cubic silicon hexaboride
functional: vdW-DF2
cell length a: 4.175 Å
experiment: a = 4.13 Å (diffraction)

platinum manganese (MnPt) (space group P4/mmm)
functional: MS2
cell length a: 2.789 Å
unit-cell edge length c: 3.670 Å
experiment: a = 2.827, c = 3.669 Å (diffraction)

orthorhombic perovskite strontium zirconate (space group Pnma)
functional: r2SCAN+rVV10
cell length a: 5.823 Å
unit cell dimension b: 8.187 Å
unit-cell edge length c: 5.779 Å
experiment: a = 4.101 Å (perovskite, on the paper's own axes)

Ba3P3O10Cl (space group Pca21)
functional: vdW-DF-cx
cell length a: 14.173 Å
unit cell dimension b: 5.560 Å
unit-cell edge length c: 14.170 Å
experiment: a = 14.277, b = 5.597, c = 14.159 Å (293 K, diffraction, on the paper's own axes)

MnGeO3 (space group Pbca)
functional: MS2
cell length a: 5.458 Å
unit cell dimension b: 19.324 Å
unit-cell edge length c: 9.273 Å
experiment: a = 5.437, b = 19.245, c = 9.228 Å (diffraction, on the paper's own axes)

orthorhombic zinc germanium nitride (space group Pna21)
functional: DFT-r2SCAN
cell length a: 5.455 Å
unit cell dimension b: 6.434 Å
unit-cell edge length c: 5.195 Å
experiment: a = 5.467, b = 6.446, c = 5.191 Å (powder XRD, on the paper's own axes)

double perovskite strontium yttrium tantalate
functional: HSEsol
cell length a: 5.750 Å
unit cell dimension b: 5.835 Å
unit-cell edge length c: 9.973 Å
beta: 125.01 deg

W10O29 (space group P2/m)
functional: rev-vdW-DF2
cell length a: 12.120 Å
unit cell dimension b: 3.798 Å
unit-cell edge length c: 23.774 Å
beta: 94.43 deg
experiment: a = 12.08, b = 3.782, c = 23.62 Å (polycrystal, powder X-ray diffraction, on the paper's own axes)

Bi6Cu3S10I (space group Pnma)
functional: r2SCAN+D3
cell length a: 17.428 Å
unit cell dimension b: 3.975 Å
unit-cell edge length c: 27.225 Å
experiment: a = 17.476, b = 4.008, c = 27.391 Å (296 K, diffraction, on the paper's own axes)

Ti3AlC2 (space group P63/mmc)
functional: revPBE+D3
cell length a: 3.027 Å
unit-cell edge length c: 18.310 Å
experiment: a = 3.072 Å (hexagonal MAX phase (312), synchrotron powder XRD)

B1 rubidium fluoride
functional: DFT-PBEsol
cell length a: 5.609 Å
experiment: a = 5.64 Å (298 K)

rock-salt scandium nitride (space group Fm-3m)
functional: revTPSS
cell length a: 4.500 Å
experiment: a = 4.505 Å (NaCl type)

B1 cerium nitride
functional: HSE06+D3
cell length a: 5.112 Å
experiment: a = 5.021 Å (B1)

Heusler Co2MnSi (space group Fm-3m)
functional: DFT-PBEsol
cell length a: 5.562 Å
experiment: a = 5.646 Å (powder X-ray diffraction)

cubic perovskite thallium manganese chloride
functional: rev-vdW-DF2
cell length a: 4.970 Å
experiment: a = 5.004 Å (G0, cubic perovskite, 300 K)

potassium (K) (space group Im-3m)
functional: RPBE
cell length a: 5.437 Å
experiment: a = 5.321 Å (bcc, 293 K)

sodium metasilicate (Na2SiO3) (space group Cmc21)
functional: optB86b-vdW
cell length a: 10.568 Å
unit cell dimension b: 6.096 Å
unit-cell edge length c: 4.827 Å
experiment: a = 10.43, b = 6.02, c = 4.81 Å (diffraction, on the paper's own axes)

sulvanite (Cu3VS4)
functional: BEEF-vdW
cell length a: 5.470 Å
experiment: a = 5.37 Å (cubic, primitive cell)

Er2CdS4 spinel
functional: B3LYP
cell length a: 11.306 Å
experiment: a = 11.118 Å (X-ray powder diffraction)

tetragonal thallium monosulfide (space group I4/mcm)
functional: vdW-DF-cx
cell length a: 7.700 Å
unit-cell edge length c: 6.847 Å
experiment: a = 7.77, c = 6.79 Å (TlSe type, normal conditions)

rhombohedral B4C (space group R-3m)
functional: DFT-PBEsol
cell length a: 5.617 Å
unit-cell edge length c: 12.060 Å
experiment: a = 5.6, c = 12.1 Å

gallium nitride (GaN)
functional: revPBE+D3
cell length a: 3.192 Å
unit-cell edge length c: 5.203 Å
experiment: a = 3.19, c = 5.18 Å (hexagonal)

CsAg5Te3 (space group P42/mnm)
functional: DFT-r2SCAN
cell length a: 14.792 Å
unit-cell edge length c: 4.601 Å
experiment: a = 14.67, c = 4.6 Å

PbBi2S4 (space group Pnma)
functional: DFT-r2SCAN
remark: it relaxed far from the starting structure
cell length a: 12.222 Å
unit cell dimension b: 4.055 Å
unit-cell edge length c: 14.765 Å
experiment: a = 11.742, b = 4.081, c = 14.522 Å (diffraction, on the paper's own axes)

ScMn2 Laves phase
functional: DFT-PBE
cell length a: 4.875 Å
unit-cell edge length c: 8.171 Å
experiment: a = 5.03, c = 8.19 Å (MgZn2 type (C14))

tetragonal zircon BiVO4 (space group I41/amd)
functional: r2SCAN0
cell length a: 7.261 Å
unit-cell edge length c: 6.398 Å
experiment: a = 7.307, c = 6.466 Å

ilmenite cobalt titanate
functional: revTPSS
cell length a: 5.065 Å
unit-cell edge length c: 13.810 Å
experiment: a = 5.066, c = 13.918 Å (ilmenite type, 298 K, X-ray diffraction)

B20 CoSi (space group P213)
functional: DFT-r2SCAN
cell length a: 4.384 Å
experiment: a = 4.447 Å (FeSi type (B20), X-ray diffraction)

Hg3AsS4Cl (space group P63mc)
functional: DFT-PBE
cell length a: 7.560 Å
unit-cell edge length c: 9.982 Å
experiment: a = 7.45, c = 9.022 Å (single crystal, 293 K, single-crystal X-ray diffraction)

C15 PrPt2
functional: revPBE+D3
cell length a: 7.715 Å
experiment: a = 7.709 Å (diffraction)

WTe2 (space group Pmn21)
functional: revPBE+D3
cell length a: 3.471 Å
unit cell dimension b: 6.243 Å
unit-cell edge length c: 13.163 Å
experiment: a = 3.496, b = 6.282, c = 14.073 Å (orthorhombic Td, earlier experimental lattice parameter, on the paper's own axes)

Bi2CdS4 (space group C2/m)
functional: MS2
cell length a: 13.088 Å
unit cell dimension b: 3.972 Å
unit-cell edge length c: 14.742 Å
beta: 115.95 deg
experiment: a = 13.12, b = 3.986, c = 14.623 Å (single crystal, 296.2 K, single-crystal X-ray diffraction, on the paper's own axes)